Compound; Space group; Case; Functional; Computed smallest direct gap [eV]; expt.
monoclinic HfO2; P21/c; (110) surface, 3.6 Å film; LDA; 3.946; bulk HfO2 (monoclinic, P21/c): smallest direct gap = 5.61 eV (powder, 300 K, diffuse reflectance)